DFT results

Calculations on cubic RhPo<sub>2</sub> in Pa-3, no. 205 with isotropic Eliashberg theory in PBEsol yield a superconducting transition temperature from isotropic Eliashberg theory of 2.7 K.
With isotropic Eliashberg theory in PBEsol, we obtain for cubic Li<sub>2</sub>CuAl in F-43m, no. 216 a superconducting transition temperature from isotropic Eliashberg theory of 0.1 K.
With isotropic Eliashberg theory in PBEsol, we obtain for K2Pb7 in P-3m1 a superconducting transition temperature from isotropic Eliashberg theory of 3.1 K.
Calculations on tetragonal KRuAs in P4/nmm, no. 129 with isotropic Eliashberg theory in PBEsol yield a superconducting transition temperature from isotropic Eliashberg theory of 0.0 K.
With isotropic Eliashberg theory in PBEsol, we obtain for Ba4PtGa2 in P-3m1 a superconducting transition temperature from isotropic Eliashberg theory of 0.0 K.
With isotropic Eliashberg theory in PBEsol, we obtain for LaNiSi in I41md a superconducting transition temperature from isotropic Eliashberg theory of 3.3 K. In the lab, it shows a superconducting temperature of 1.23 K.
With isotropic Eliashberg theory in PBEsol, we obtain for cubic PdAsSe in P2<sub>1</sub>3, no. 198 a superconducting transition temperature from isotropic Eliashberg theory of 0.9 K.
With isotropic Eliashberg theory in r2SCAN, we obtain for rhombohedral Li<sub>2</sub>MgB<sub>2</sub> in R-3m, no. 166 a superconducting transition temperature from isotropic Eliashberg theory of 1.7 K.
Calculations on CaPd2P2 in I4/mmm with isotropic Eliashberg theory in PBEsol yield a superconducting transition temperature from isotropic Eliashberg theory of 0.4 K. Experimentally, it has a superconducting temperature of 1 K (by heat capacity, on a single crystal).
Calculations on Rh6BiSbAs3 in P-6m2 with isotropic Eliashberg theory in PBEsol yield a superconducting transition temperature from isotropic Eliashberg theory of 0.6 K.
With isotropic Eliashberg theory in PBEsol, we obtain for tetragonal PdPt<sub>4</sub>Cd<sub>4</sub> in I4/mmm, no. 139 a superconducting transition temperature from isotropic Eliashberg theory of 0.0 K.
Calculations on ε-ZrH2 in I4/mmm with isotropic Eliashberg theory in PBEsol yield a superconducting transition temperature from isotropic Eliashberg theory of 0.0 K.
With isotropic Eliashberg theory in PBEsol, we obtain for rhombohedral ordered Hf<sub>0.5</sub>Zr<sub>0.5</sub>N in R-3m, no. 166 a superconducting transition temperature from isotropic Eliashberg theory of 7.1 K.
Calculations on cubic TaV<sub>2</sub>Os in Fm-3m, no. 225 with isotropic Eliashberg theory in PBEsol yield a superconducting transition temperature from isotropic Eliashberg theory of 0.0 K.
Calculations on RuSn2 in Fm-3m with isotropic Eliashberg theory in PBEsol yield a superconducting transition temperature from isotropic Eliashberg theory of 8.0 K.
With isotropic Eliashberg theory in PBEsol, we obtain for Ca3Zn in Cmcm a superconducting transition temperature from isotropic Eliashberg theory of 0.0 K.
Calculations on cubic CuBe in P2<sub>1</sub>3, no. 198 with isotropic Eliashberg theory in PBEsol yield a superconducting transition temperature from isotropic Eliashberg theory of 4.7 K.
Calculations on orthorhombic LaThB<sub>2</sub>N<sub>2</sub> in Amm2, no. 38 with isotropic Eliashberg theory in PBEsol yield a superconducting transition temperature from isotropic Eliashberg theory of 0.0 K.
With isotropic Eliashberg theory in PBEsol, we obtain for cubic Zr<sub>3</sub>Zn in Pm-3m, no. 221 a superconducting transition temperature from isotropic Eliashberg theory of 1.0 K.
With isotropic Eliashberg theory in PBEsol, we obtain for orthorhombic CuS<sub>2</sub> in Pnnm, no. 58 a superconducting transition temperature from isotropic Eliashberg theory of 0.4 K. When CuS2 (Pa-3) is measured, the superconducting temperature is 1.5 K (by resistivity and heat capacity, on a single crystal).
With isotropic Eliashberg theory in PBEsol, we obtain for hexagonal YZr<sub>2</sub> in P6/mmm, no. 191 a superconducting transition temperature from isotropic Eliashberg theory of 3.3 K.
Calculations on orthorhombic Y<sub>4</sub>GaGe<sub>3</sub> in Pmm2, no. 25 with isotropic Eliashberg theory in PBEsol yield a superconducting transition temperature from isotropic Eliashberg theory of 0.0 K.
With isotropic Eliashberg theory in PBEsol, we obtain for hexagonal SnTaS<sub>2</sub> in P-6m2, no. 187 a superconducting transition temperature from isotropic Eliashberg theory of 0.2 K. In the lab, SnTaS2 (P63/mmc) shows a superconducting temperature of 2.95 K.